{"formula": "tetragonal PdPtSi", "sg": "I-4m2, No. 119", "xc": "optB88-vdW", "density of states within about 0.2 eV of the Fermi energy [states/eV per atom]": 0.421, "average vF [10⁵ m/s]": 7.096}
{"formula": "orthorhombic Al2Cu5Ag", "sg": "Amm2, No. 38", "xc": "PBEsol", "cell volume per atom [Å3/atom]": 12.7}
{"formula": "tetragonal TiWO4", "sg": "P-4m2, No. 115", "xc": "PBEsol", "cell volume per atom [Å3/atom]": 9.7}
{"formula": "CuS", "sg": "Cccm", "xc": "PBEsol", "D_calc [g/cm3]": 4.567, "mean nearest-neighbour distance [Å]": 2.265, "a [Å]": 4.831, "lattice constant b [Å]": 4.854, "length of lattice vector c [Å]": 5.929, "shortest Cu–X distance (X any atom) [Å]": 2.265, "observed": "CuS (covellite, P63/mmc): density 4.68 g/cm³ (specific gravity)"}
{"formula": "AlN", "case": "+1.5% biaxial strain in the (0001) plane", "xc": "MEAM (force field)", "cell volume per atom [Å3/atom]": 10.6, "observed": "unstrained AlN (P63mc): volume 10.43 Å³/atom (diffraction)"}
{"formula": "MnCoNi6", "sg": "P4/mmm", "xc": "MACE-MPA-0 (machine-learned potential)", "C44 [GPa]": 127.8}
{"formula": "orthorhombic ordered Mg0.5Cd0.5F2", "sg": "Cmmm, No. 65", "xc": "LDA", "remark": "without LO-TO splitting", "highest-frequency Γ mode without LO–TO splitting [cm⁻¹]": 508}
{"formula": "orthorhombic TiSrO3", "sg": "Amm2, No. 38", "case": "+1.6% uniaxial strain along [100]", "xc": "LDA", "remark": "doubtful: the cell may not be fully relaxed", "ε∞ (isotropic average)": 6.312, "observed": "unstrained TiSrO3 (Pm-3m): electronic permittivity 6.2 (from n squared)"}
{"formula": "hexagonal Ni6MoRu", "sg": "P-6m2, No. 187", "case": "at 2.5 GPa", "xc": "PBEsol", "density of states within about 0.2 eV of the Fermi energy [states/eV per atom]": 1.379}
{"formula": "tetragonal Co2Al2WTi", "sg": "P-4m2, No. 115", "xc": "AM05", "magnetic moment per atom [μB per atom]": 0.00}
{"formula": "rhombohedral CrTiN2", "sg": "R-3m, No. 166", "xc": "rSCAN", "remark": "doubtful: it includes the strain energy of another functional's geometry", "energy relative to the ordered P-3m1 structure [meV atom⁻¹]": -29.02}
{"formula": "SnGe4Si7", "sg": "Cm", "case": "+2.25% uniaxial strain along [010]", "xc": "r2SCAN", "a [Å]": 20.48, "lattice constant b [Å]": 4.050, "length of lattice vector c [Å]": 6.832, "D_calc [g/cm3]": 3.758, "mean nearest-neighbour distance [Å]": 2.394, "distance from silicon to the closest atom in its first coordination shell [Å]": 2.335}
{"formula": "alpha-Ti", "case": "+0.5% biaxial strain in the (0001) plane", "xc": "MEAM (force field)", "ΔE vs. the undeformed cell [meV atom⁻¹]": 0.515, "mean in-plane stress (negative in compression) [GPa]": 0.927}
{"formula": "cubic InAu2Ag", "sg": "F-43m, No. 216", "xc": "MACE-MPA-0 (machine-learned potential)", "lowest ω_opt(Γ) (< 0 if imaginary) [cm⁻¹]": 79.17}
{"formula": "ScAg2", "sg": "I4/mmm", "xc": "r2SCAN", "density of states within about 0.2 eV of the Fermi energy [states/eV per atom]": 0.377, "average vF [10⁵ m/s]": 5.491}
{"formula": "monoclinic Sn4Cu3Au", "sg": "P2/m, No. 10", "xc": "PBEsol", "cell volume per atom [Å3/atom]": 19.4}
{"formula": "4H-SiC", "sg": "P63mc, No. 186", "case": "started as P63mc (form 1)", "xc": "LDA", "remark": "doubtful: it includes the strain energy of another functional's geometry", "formation energy [eV atom⁻¹]": -0.29, "observed": "formation enthalpy -66.6 kJ/mol, or -0.345 eV/atom (4H)"}
{"formula": "rhombohedral Y2NP", "sg": "R-3m, No. 166", "case": "-0.8% uniaxial strain along [1-100]", "xc": "PBEsol", "a [Å]": 3.633, "length of lattice vector c [Å]": 18.55, "D_calc [g/cm3]": 5.208, "mean nearest-neighbour distance [Å]": 2.544, "distance from yttrium to the closest atom in its first coordination shell [Å]": 2.480, "largest Y–ligand distance in the first coordination shell [Å]": 2.734}
{"formula": "rhombohedral Ge2C3", "sg": "R3m, No. 160", "case": "-2% biaxial strain in the (0001) plane", "xc": "r2SCAN", "density of states within about 0.2 eV of the Fermi energy [states/eV per atom]": 0.144}
{"formula": "diamond (C)", "xc": "optB88-vdW", "incompressibility [GPa]": 413, "observed": "bulk modulus 441.8 GPa (diamond, single crystal, ultrasonic measurement)"}
{"formula": "β-PdBi", "xc": "WC", "calculated VBM–CBM gap [eV]": 0.00, "observed": "band gap 0 eV (orthorhombic, a metal, no gap)"}
{"formula": "monoclinic ScIn3Cu4O8", "sg": "P2/m, No. 10", "case": "on the lattice of Cu4In3GaO8", "xc": "PBEsol", "effective mass of electrons [m_e]": 0.51}
{"formula": "TaVSe5", "sg": "I4mm", "case": "at 2 GPa", "xc": "PBEsol", "density of states within about 0.2 eV of the Fermi energy [states/eV per atom]": 0.634}
{"formula": "orthorhombic TaTiSi2", "sg": "Immm, No. 71", "case": "+3% biaxial strain in the (010) plane", "xc": "MS2", "density of states within about 0.2 eV of the Fermi energy [states/eV per atom]": 0.534, "average vF [10⁵ m/s]": 5.419}